Calculated properties

formula	symmetry	system	theory	remark	calculated energy band gap [eV]	experimental value
Be<sub>2</sub>ZnTe<sub>3</sub>	Cc, No. 9	(010) surface, 12.2-Å-thick slab	HSE	-	2.60	-
CrMnSb<sub>2</sub>O<sub>8</sub>	Cmmm, No. 65	(010) surface, 9.9-Å-thick slab	r2SCAN+rVV10	not the ground state	0.30	-
Ba<sub>3</sub>Sr<sub>2</sub>Ca	Cmmm, No. 65	(100) surface, 13.3-Å-thick slab	HSE	-	0.00	-
Hf<sub>4</sub>MnRh<sub>3</sub>	P4/mmm, No. 123	(110) surface, 4.5-Å-thick slab	HISS	-	0.00	-
Pd<sub>5</sub>AuAl<sub>6</sub>	P2/m, No. 10	(001) surface, 13.0-Å-thick slab	r²SCAN	-	0.00	-
ZrTi3Ta6Si8	P1	-	HSE12s	-	0.00	-
alpha-vanadium pentoxide	-	(100) surface, 3.5-Å-thick slab	HSEsol	-	4.03	bulk V2O5 (orthorhombic alpha-V2O5, Pmmn): optical gap 2.47 eV (powder, UV-Vis absorption)
NaICl<sub>2</sub>	P6<sub>3</sub>/mmc, No. 194	(11-20) surface, 10.9-Å-thick slab	HSE	-	2.76	-
Ta4Nb5	I4/mmm	-	r²SCAN	-	0.00	-
KRbAsOF5	Imm2	-	HSE	-	5.47	-
SrZnIn<sub>2</sub>Sn	I4mm, No. 107	(100) surface, 9.5-Å-thick slab	optB88-vdW	-	0.00	-
GdTe2	P4/nmm	(100) surface, 8.8 Å film	HSE	-	0.75	-